{"formula": "Al₃ZnLiP₄", "sg": "Fmm2", "xc": "r2SCANh", "calculated band gap [eV]": 2.21}
{"formula": "Zn₂SrN₂", "sg": "P3̄m1", "xc": "HSE06", "calculated band gap [eV]": 1.66, "expt.": "band gap = 1.6 eV (powder)"}
{"formula": "CaB₈O₇N₄", "sg": "P1", "xc": "r2SCAN", "calculated band gap [eV]": 4.20}
{"formula": "Cu2SeS4", "sg": "P21", "xc": "r2SCAN+rVV10", "calculated band gap [eV]": 0.70}
{"formula": "SmHS", "sg": "P63/mmc", "xc": "HSE06", "remark": "4f levels left out", "calculated band gap [eV]": 2.82}
{"formula": "CoKO₂", "sg": "P4₁2₁2", "xc": "r2SCAN", "calculated band gap [eV]": 0.62}
{"formula": "ZnCuBaP₂", "sg": "I4̄m2", "xc": "r2SCAN", "calculated band gap [eV]": 0.00}
{"formula": "CdMgTe₂", "sg": "I4̄2d", "xc": "HSE06", "calculated band gap [eV]": 2.45}
{"formula": "Sr2ZnSb2", "sg": "Pmma", "xc": "r2SCAN+rVV10", "calculated band gap [eV]": 0.00}
{"formula": "Rb3Ca2Br7", "sg": "I4/mmm", "xc": "HSE06", "calculated band gap [eV]": 5.33}
{"formula": "GdCmO3", "sg": "P-3m1", "xc": "HSE06", "calculated band gap [eV]": 4.80}
{"formula": "InLiP₂Se₆", "sg": "P3̄1c", "case": "start: r²SCAN", "xc": "GW (G0W0 from r2SCAN)", "calculated band gap [eV]": 2.23}